Calculated properties

PBEsol+D3(BJ) predicts that the (11-20) surface of CdZnSe2 [R3m] (8.3 Å film) has a computed band gap of 1.81 eV. Measurements on bulk CdZnSe2 (alloy, F-43m) find a band gap of 2.1 eV (experimental value quoted from Adachi's 2009 compilation).
AM05 gives a sulfur-on-nitrogen substitution (S_N) (next to 3 La, 1 N and 3 Ti) in La2TiMoN4 [P-6m2, no. 187] (1 in 16) a N(E) within ~0.4 eV of EF of 0.290 states/eV per atom.
HSE06 gives ordered Na0.5Li2.5P (11-20) [P3m1, no. 156] (4.3 Å film) a computed band gap of 1.20 eV.
LDA predicts that a niobium-on-tantalum substitution (Nb_Ta) (site 1 of 2) in Ta3Mo2C5 [C2/m, no. 12] (1 in 9) (remark: doubtful: the cells may differ in a second way, such as a distortion that only some of them made, so their differences needn't come from the stated change) has a N(E) within ~0.4 eV of EF of 0.376 states/eV per atom.
PBE gives the (11-20) surface of HfMoN2 [P-6m2] (9.0 Å film) (remark: doubtful: it includes the strain energy of another functional's geometry) a surface energy of 1.27 J m-2.
PBEsol gives VMo3 [Cmmm, no. 65] an average volume per atom of 14.8 Å^3/atom.
SevenNet-0 (machine-learned potential) gives potassium hexafluorotitanate [P-3m1, no. 164] an average volume per atom of 15.6 Å^3/atom. When it is measured, the volume is 14.63 Å³/atom (diffraction).
rev-vdW-DF2 gives Ti substituting for V in SbVSe4 [P-6m2] (under +2% of biaxial strain in the (0001) plane (on the ordered crystal's own axes), 1 in 4) a N(E) within ~0.4 eV of EF of 0.560 states/eV per atom, a spin polarization near EF of 9.07 % and a maximum spin magnetic moment on a single atom of 1.065 Bohr magnetons.
PBE gives Au substituting for Pd in ZrTi2PdSi4 [Pm] (1 in 4) (remark: doubtful: the result may have an error that comes from the set-up or the analysis) a mean distance between the dopant and its 7 nearest neighbours of 2.726 Å.
LDA gives a sheet of 1T-VTe2 [P-3m1] (2 layers) a N(E) within ~0.2 eV of EF of 0.800 states/eV per atom, a spin polarization near EF of -8.11 % and a maximum spin magnetic moment on a single atom of 0.569 Bohr magnetons.
PBEsol predicts that calcium zirconate (11-20) [P3m1, no. 156] (7.1 Å film) (remark: doubtful: it includes the strain energy of another functional's geometry) has a surface energy of 0.95 J m-2.
PBEsol gives the (110) surface of CsCl-type RbBr [Pm-3m] (8.6 Å film) a computed band gap of 3.55 eV. Measurements on bulk RbBr (rocksalt, Fm-3m) find a band gap of 7.4 eV.
PBE predicts that MgCd3Zn4Se8 [P3m1] has an electron band mass of 0.09 mₑ.
PBEsol predicts that Nb substituting for Hf in a sheet of SnGeHf2O6 (1 in 6) has a M_tot per cell of 1 Bohr magnetons and a maximum spin magnetic moment on a single atom of 0.552 Bohr magnetons.
r2SCAN gives a neutral gallium-site vacancy (V_Ga) (site 1 of 2) in ScInGa2O6 [R3, no. 146] (40-atom cell) an average displacement of first-nearest-neighbor atoms away from the defect site of 0.223 Å and a maximum host-atom displacement of 0.320 Å.
LDA gives ZrSiN2O [Cm, no. 8] an average volume per atom of 14.0 Å^3/atom.
MACE-MPA-0 (machine-learned potential) predicts that the (100) surface of Co2CSe [Pmn21] (4.2 Å film) has a surface energy of 0.87 J m-2.
PBE predicts that ordered Hf0.75Zr0.25SiS [I4mm, no. 107] has a highest Γ-point phonon frequency of the simulation cell of 410.1 1/cm and an excess enthalpy over a mechanical mixture of P4/nmm ZrSiS and P4/nmm HfSiS of -0.072 meV per atom.
PBE gives SrRh2Ge2 (101) [I4/mmm, no. 139] (7.9 Å film) an electron work function of 4.24 eV.
PBE gives a silicon-on-antimony substitution (Si_Sb) in B2AlP2Sb [P3m1, no. 156] (1 in 4) a lattice constant a of 3.550 Å, a length of lattice vector c of 9.009 Å, a mean distance between the dopant and its 3 nearest neighbours of 2.055 Å and an atomic volume change ΔΩ/Ω0 of -3.541 %.
PBE gives lanthanum copper oxyselenide [P4/nmm, no. 129] an average volume per atom of 18.4 Å^3/atom. When it is measured, the volume is 18.19 Å³/atom (diffraction).
PBE gives a 2D form of ZrSeTe [P3m1, no. 156] (3 layers) a computed band gap of 0.00 eV.
PBE predicts that Sc2PtZn (110) [Fm-3m, no. 225] (9.3 Å film) (remark: doubtful: it includes the strain energy of another functional's geometry) has a surface energy of 1.16 J m-2.
PET-OMat-S (machine-learned potential) gives a neutral tellurium-site vacancy (V_Te) (next to 4 Bi and 2 Sb) in a sheet of Bi3SbSe3Te3 (20-atom cell, from the pure elements) a defect formation enthalpy ΔHf of 1.81 eV.
r2SCAN gives Sc3CoC4 [Immm, no. 71] an average volume per atom of 11.1 Å^3/atom. In the lab, it shows a volume of 11.11 Å³/atom (293 K, diffraction).
optB88-vdW predicts that ZnPTe3 [C2/m, no. 12] has an average volume per atom of 30.5 Å^3/atom.
vdW-DF-C09 gives B31 nickel monosilicide (100) (10.4 Å film) (remark: doubtful: it includes the strain energy of another functional's geometry) a surface energy of 2.68 J m-2.
PBE gives the (110) surface of NiFe [P4/nmm] (5.3 Å film) an electron work function of 4.61 eV.
BLYP gives silver subfluoride (Ag2F) a computed band gap of 0.00 eV. In experiments on it, the band gap is 0 eV (hexagonal, a metal, no gap).
PBE+U predicts that magnesium tantalate [Amm2, no. 38] (remark: doubtful) has an electron band mass of 1.54 mₑ.
PBEsol predicts that a chlorine-on-selenium substitution (Cl_Se) (6-fold site) in Gd4TiO4Se4 [C2/m, no. 12] (12.5% Cl) (remark: doubtful) has a M_tot per cell of 55.67 Bohr magnetons and a maximum spin magnetic moment on a single atom of 6.764 Bohr magnetons.
AM05 predicts that RuPdSi4 [R-3m, no. 166] has a N(E) within ~0.4 eV of EF of 0.351 states/eV per atom.